First-principles data

When tetragonal La₂Rh₄Si₄ON (P4/mmm) (superlattice, 1/1 stacking) is calculated with r2SCAN meta-GGA (remark: doubtful), the average distance between O and its 2 nearest neighbours is 1.754 Å.
When trigonal ordered Hf₀.₅Ti₀.₅Cl₃ (P3̄1m) is calculated with DFT-LDA (remark: doubtful: the k-mesh, or the interpolation on it, may be too coarse), the total magnetic moment per atom is 0.07 μ_B/atom.
When hexagonal Nb₂SiC (P6₃/mmc) is calculated with DFT (PBEsol), the formation energy from the elements is -0.66 eV atom⁻¹.
When hcp Ag (P6₃/mmc) is calculated with r2SCAN meta-GGA, the electronic DOS in a window of about ±0.4 eV centered on the Fermi energy is 0.264 states/eV per atom, the VRH shear modulus G is 29.83 GPa, the Young's modulus E in the Hill approximation is 81.57 GPa, the elastic stiffness coefficient c11 is 144.6 GPa, the elastic stiffness coefficient c12 is 89.92 GPa and the elastic stiffness coefficient c13 is 71.39 GPa. In experiments on Ag (Fm-3m), the shear modulus is 27 GPa (isotropic). In experiments on Ag (fcc, Fm-3m), the Young's modulus is 75.8 GPa.
When monoclinic Cu-Ru compound CuRu₄ (C2/m) is calculated with PBEsol+DMFT, the theoretical band gap Eg is 0.00 eV.
When Ca2Pt2Zn (Immm) is calculated with r2SCAN meta-GGA, the formation energy from the elements is -0.95 eV atom⁻¹.
We ran r2SCAN meta-GGA on LaScAl4 (Pmma) (2 + 2 superlattice) and found that its formation energy from the elements is -0.50 eV atom⁻¹.
When Ni2B (P63/mmc) is calculated with DFT (PBEsol), the average volume per atom is 9.0 A^3/atom. In the lab, Ni2B (I4/mcm) shows a volume of 8.82 Å³/atom (diffraction).
We ran DFT-LDA on Co2NiAl (Fm-3m) and found that its total magnetic moment per atom is 0.57 μ_B/atom.
When trigonal Fe-Ga compound Fe₂Ga (P3̄m1) is calculated with DFT-LDA, the electronic DOS in a window of about ±0.4 eV centered on the Fermi energy is 0.652 states/eV per atom, the spin polarisation near the Fermi level is -19.78 %, the maximum local spin moment is 2.092 Bohr magnetons, the magnetocrystalline anisotropy energy (positive for an easy axis) is -0.052 meV atom⁻¹, the volumetric magnetocrystalline anisotropy Kmc (positive for easy axis, negative for easy plane) is -0.731 MJ/m³ and the orbital moment m_orb of the most strongly magnetic element is 0.044 Bohr magnetons.
When orthorhombic Co-Cu-Ni-Ag compound Co₂Cu₂NiAg (Amm2) (superlattice, 1/1 stacking) is calculated with vdW-DF-cx, the total magnetic moment per atom is 0.64 μ_B/atom.
We ran DFT (PBEsol) on Nb2NiPt (Pmm2) (1 + 1 superlattice) and found that its formation energy from the elements is -0.39 eV atom⁻¹.